SnGe₂SiO₈ (No. 47) / PBE / unit cell dimension a: 2.944 angstrom / unit-cell parameter b: 6.368 angstrom / unit-cell edge length c: 6.431 angstrom / D_calc: 5.787 g/cm^3 / nearest-neighbor distance averaged over all atoms: 1.891 angstrom / minimum distance from O to its nearest neighbors: 1.845 angstrom
intermetallic IrRuCo₂ (No. 123) / PET-OMat-S (machine-learned potential) / bulk modulus B: 224 GPa
TaW3S6Te2 (P-6m2), +3% biaxial strain in the (0001) plane / PBE+D3(BJ) / unit cell dimension a: 3.360 angstrom / unit-cell edge length c: 24.78 angstrom / D_calc: 8.090 g/cm^3 / nearest-neighbor distance averaged over all atoms: 2.525 angstrom / minimum distance from S to its nearest neighbors: 2.456 angstrom / maximum distance from S to its first-shell neighbors: 2.482 angstrom
lanthanum cobalt titanium oxide La₂CoTiO₆ (No. 225) / PBEsol / mean atomic volume: 11 A^3/atom
cubic TiS2 (Fd-3m), +0.75% biaxial strain in the (001) plane / MACE-MPA-0 (machine-learned potential) / mean atomic volume: 20 A^3/atom; vs experimental value: unstrained TiS2 (C2/m): volume 39.12 Å³/atom (diffraction)
Be4TeO7 (F-43m) / HSE06@PBE / calculated minimum direct band gap: 3.295 eV
indium fluoride InF₃ (No. 221), (110) in-plane biaxial strain of -1% / PBE / average electron effective mass: 0.40 m0
zinc-blende GaN, (001) in-plane biaxial strain of +3% / PBEsol / calculated VBM–CBM gap: 1.4 eV; vs experimental value: unstrained GaN (zincblende, F-43m): band gap 3.3 eV (0 K)
antifluorite Rb₂Se (No. 225), at 1 GPa / PET-OMAD-S (machine-learned potential) / mean atomic volume: 40 A^3/atom; vs experimental value: Rb2Se (Fm-3m) at ambient pressure: volume 42.97 Å³/atom (diffraction)
Ti2SeS (Imm2), +0.75% biaxial strain in the (100) plane / PBE / mean atomic volume: 16 A^3/atom
zirconium platinum sulfide ZrPtS₄ (No. 10) / PBE0@PBE / calculated minimum direct band gap: 2.213 eV
Ge₂CO₆ (No. 21), at 2.5 GPa / PBE / maximum distance from C to its first-shell neighbors: 1.386 angstrom / dilatation ΔV/V: -2.164 %
B1 SiC, +1.2% axial strain in the [111] direction / GFN1-xTB (tight binding) / strain energy: 2.217 meV/atom / uniaxial tensile stress (negative in compression): 6.367 GPa
SrBaZr2O6 (P4/mmm) / PBEsol / formation energy per atom: -3.4 eV/atom
yttrium scandium gallium nitride YSc₂GaN₄ (No. 160) / PBE / calculated minimum direct band gap: 1.496 eV
magnesium zinc selenide MgZn₂Se₃ (No. 156) / MACE-MPA-0 (machine-learned potential) / lowest zone-centre optic mode frequency (negative when imaginary): 45.83 cm-1
chromium tantalum nitride CrTaN₂ (No. 123), ferromagnetically ordered / WC / magnetic moment per atom: 0.6 Bohr magnetons per atom
Ga₃Al₃P₄As₂ (No. 25) / GFN1-xTB (tight binding) / modulus of rigidity (Hill average): 33.94 GPa / E_VRH: 86.35 GPa
tetragonal BaTiO₃ (No. 99) / PBE / mean atomic volume: 13 A^3/atom; vs experimental value: volume 12.81 Å³/atom (298 K, diffraction)
lutetium platinum cobalt carbide Lu₂PtCoC₂ (No. 47) / PBEsol (remark: doubtful) / formation energy per atom: -0.5 eV/atom
copper oxide CuO (No. 194), at 4.5 GPa / TPSS (remark: doubtful) / DOS within ~0.4 eV of E_F: 0.928 states/eV per atom
GeC (No. 6) / rSCAN (remark: doubtful: it includes the strain energy of another functional's geometry) / formation energy per atom: 0.8 eV/atom
tungsten chromium oxide WCrO₆, ultrathin sheet, +3% in-plane biaxial strain / LDA (remark: doubtful) / valence band maximum below the vacuum level: 9.3 eV
scandium gallium oxide ScGaO₃ (No. 62), -1.5% axial strain in the [001] direction / PBE / unit cell dimension a: 5.380 angstrom / unit-cell parameter b: 7.694 angstrom / unit-cell edge length c: 4.980 angstrom / D_calc: 5.242 g/cm^3 / nearest-neighbor distance averaged over all atoms: 1.990 angstrom / minimum distance from Ga to its nearest neighbors: 1.952 angstrom
Zr₂N₂O (No. 139) / SevenNet-l3i5 (machine-learned potential) / modulus of rigidity (Hill average): 31.87 GPa / E_VRH: 88.96 GPa / Γ-point frequency of the computational cell's topmost phonon branch: 771.5 cm-1 / Poisson's ratio (Hill): 0.396 / longitudinal sound speed in the polycrystalline material: 6.704 km s⁻¹ / aggregate shear-wave velocity V_S: 2.786 km s⁻¹
L12 Fe₃Al / PBEsol (remark: without LO-TO splitting) / top zone-centre optical mode: 370 cm-1
magnesium cadmium zinc oxide Mg₂CdZnO₄ (No. 99) / PBE / average electron effective mass: 0.24 m0
niobium tin sulfide NbSnS₄ (No. 187) / r2SCAN+rVV10 / formation energy per atom: -0.7 eV/atom
SnSiO₄ (No. 44) / PBEsol / average electron effective mass: 0.71 m0
indium sodium oxide In₃Na₅O₄ (No. 139) / PBE+D3(BJ) (remark: doubtful: it includes the strain energy of another functional's geometry) / formation energy per atom: -1.0 eV/atom
LaYSc2O6 (R32) / LAK / hole effective mass (harmonic mean over directions): 0.874 m0
intermetallic Ti₂GaAl (No. 123), (001) in-plane biaxial strain of +0.75% / LDA / DOS within ~0.2 eV of E_F: 0.761 states/eV per atom / strain energy: 1.136 meV/atom / avg. in-plane stress (+ = tension): 1.508 GPa